With SevenNet-l3i5 (machine-learned potential), we obtain for tetragonal TiNiSi2 (titanium nickel silicide) (P4/mmm) (-0.75% biaxial strain in the (010) plane) a strain energy of 0.923 meV per atom and a direction-averaged in-plane stress σ_ip (positive for tension) of -1.558 GPa.
Calculations on orthorhombic Mn2Co2N (manganese cobalt nitride) (Cmmm) (+1.5% uniaxial strain along [100], other dimensions held) with PBE yield an average nearest-neighbour interatomic distance of 1.920 Å, a shortest center-to-vertex distance in the N coordination polyhedron of 1.884 Å and a longest N–neighbour distance in the first coordination sphere of 1.974 Å.
Calculations on hexagonal Fe2Se3O9 (P63/m) (+3% uniaxial strain along [0001], other dimensions held) with LDA+U (remark: not the ground state) yield a max. atomic spin moment m_s of 4.106 μ_B.
Calculations on orthorhombic MgSn2O5 (magnesium tin oxide) (Cmcm) (+2% uniaxial strain along [010], other dimensions held) with PBE (remark: doubtful) yield a hole effective mass m_h* harmonically averaged over directions of 1.686 m_e.
Calculations on rhombohedral InSbSe3 (R3m) (-1.5% biaxial strain in the (0001) plane) with MACE-MPA-0+D3(BJ) (machine-learned potential) yield a lowest zone-center optical phonon frequency (negative if imaginary) of 43.41 1/cm.
With PBE, we obtain for Y2LuScO6 (R3) (R3 order with 23% unlike pairs) a volume of 13.7 Å^3/atom.
Calculations on tetragonal silicon disulfide (I-42d) with PBE+D3(BJ) yield a lowest zone-center optical phonon frequency (negative if imaginary) of 126.8 1/cm and a relative permittivity ε_r (electronic contribution, averaged over directions) of 5.494.
With optB88-vdW, we obtain for ZrS2 (Fm-3m) a volume of 20.5 Å^3/atom.
With LDA, we obtain for cubic lanthanum arsenide (LaAs) (F-43m) a compression modulus of 48 GPa. As measured, LaAs (Fm-3m) has a bulk modulus of 92 GPa.
With PBE, we obtain for a sheet of InS (+1.6% uniaxial strain in its plane, at right angles to a shortest lattice vector) a valence band maximum below the vacuum level of 6.31 eV.
With MACE-MPA-0 (machine-learned potential), we obtain for orthorhombic CaCdAsI (Pmm2) (+1% uniaxial strain along [001]) a volume of 38.6 Å^3/atom.
With PBEsol, we obtain for orthorhombic BaBr2 (Pnma) a volume of 32.8 Å^3/atom. Experiment gives it a volume of 33.90 Å³/atom (diffraction).
With GFN1-xTB (tight binding), we obtain for rock-salt titanium nitride (Fm-3m) (+2% uniaxial strain along [001]) a lowest zone-center optical phonon frequency (negative if imaginary) of 240.6 1/cm.
With EAM (force field), we obtain for orthorhombic W-Mo compound WMo (Cmmm) (+2% biaxial strain in the (010) plane) a lowest zone-center optical phonon frequency (negative if imaginary) of 137.5 1/cm.
With MACE-MPA-0+D3(BJ) (machine-learned potential), we obtain for monoclinic CdBiO2Cl (P21/m) (+1% uniaxial strain along [001]) a strain energy of 0.441 meV per atom and an axial stress under uniaxial loading (tensile positive) of 0.733 GPa.
Calculations on cubic silver(I) oxide (Pn-3m) (-1.5% biaxial strain in the (001) plane) with PBEsol yield a mass per unit volume of 7.404 g cm⁻³, an average nearest-neighbour interatomic distance of 2.037 Å, a shortest center-to-vertex distance in the O coordination polyhedron of 2.037 Å, a longest O–neighbour distance in the first coordination sphere of 2.037 Å and an ε_⊥ (normal to the (001) plane) of 2.941 %. Experiment gives unstrained Ag2O (cubic, Pn-3m) a density of 7.143 g/cm³ (289.8 K).
With PBEsol, we obtain for cubic Ru-Ni-Al compound RuNiAl2 (Fm-3m) a volume of 12.4 Å^3/atom.
Calculations on tetragonal Mn-Fe-Pd compound MnFePd6 (P4/mmm) with MS2 yield a DOS within ~0.2 eV of E_F of 0.646 states/eV per atom, a spin polarization around the Fermi energy of -26.56 % and a max. atomic spin moment m_s of 4.027 μ_B.
With LAK, we obtain for trigonal CaMg2PBi (P3m1) (+3.6% biaxial strain in the (11-20) plane) a volume of 27.4 Å^3/atom.
With PBE, we obtain for nickeline (NiAs) (P63/mmc) (+1% biaxial strain in the (10-10) plane) a volume of 14.8 Å^3/atom. Measurements on unstrained NiAs (P63/mmc) find a volume of 14.07 Å³/atom (diffraction).
With WC, we obtain for orthorhombic BaCoOSe (Cmcm) a total magnetic moment per atom of 0.73 μB per atom.
Calculations on BaAg3Ga4 (P4/mmm) with PET-OMat-S (machine-learned potential) yield a Hill shear modulus of 14.37 GPa, an E_Hill of 39.34 GPa, a stiffness matrix element C11 of 85.70 GPa, a stiffness matrix element C12 of 26.95 GPa, a stiffness matrix element C13 of 35.35 GPa and a stiffness matrix element C33 of 83.60 GPa.
With PBE+D3(BJ), we obtain for orthorhombic InGaAl4P6 (indium gallium aluminum phosphide) (C222) a calculated lowest direct bandgap of 1.618 eV.
With PBE, we obtain for orthorhombic LaScAl2O6 (lanthanum scandium aluminum oxide) (Imm2) an enthalpy of formation of -3.19 eV/atom.